Computed values

orthorhombic BaSi2 (Pnma) by DFT (r2SCAN) => a-axis lattice constant 9.023 angstrom, b-axis lattice constant 6.756 angstrom, c 11.61 angstrom; vs measured: a = 8.92, b = 6.75, c = 11.57 Å (diffraction, on the paper's own axes)
H2P2ZrO6, N substituting for O in a sheet, 1 in 18 by HISS => computed energy separation between the highest filled and lowest empty states 3.832 eV, total magnetization of the cell 1 μB, maximum spin magnetic moment on a single atom 0.578 μB
ScPd7Ga2 (I4/mmm), (100) surface, 8.0 Å film by hybrid DFT (HSE06) => computed energy band gap 0.0 eV
α-Ti(10-11) surface (P6_3/mmc), 11.0 Å slab by HISS => work function φ 3.7 eV; vs measured: Ti (P63/mmc): work function = 4.33 eV